Calculated properties

formula, symmetry, system, experiment, method, result
InAl3P2As2, P3m1, -, -, PBEsol, lowest optical phonon frequency at Γ (imaginary shown as negative) 44.54 cm^-1
α-cristobalite SiO₂, -, -, "SiO2 (P42/mnm): optical gap 8.75 eV (single crystal, 290 K, optical absorption threshold)", RPBE, theoretical minimum direct energy gap 5.733 eV
ordered PbHf₀.₅Zr₀.₅O₃, P4/mmm, -, -, PBE0@PBE, theoretical minimum direct energy gap 4.197 eV
SbNi₂AlO₆, R3, +2% biaxial strain in the (0001) plane, -, PBE, unit cell dimension a 5.198 Å; cell parameter along the c axis 13.43 Å; D_calc 5.738 g/cc; average nearest-neighbour interatomic distance 1.988 Å; minimum distance from O to its nearest neighbors 1.918 Å; largest O–ligand distance in the first coordination shell 2.128 Å
Ti₂NbAl₉, C2/m, -, -, r2SCAN, theoretical electronic band gap 0.00 eV
ScN, Fm-3m, on the lattice of TiN, -, PBE, average nearest-neighbour interatomic distance 2.126 Å; mean distance d_avg of the 6 nearest atoms from the Sc site 2.126 Å
HfWNbN₃, Imm2, at 16 GPa, -, MACE-MPA-0 (machine-learned potential), V/N 10.7 Å³ per atom
Cd2SSe, P-4m2, -, -, PBE, V/N 27.7 Å³ per atom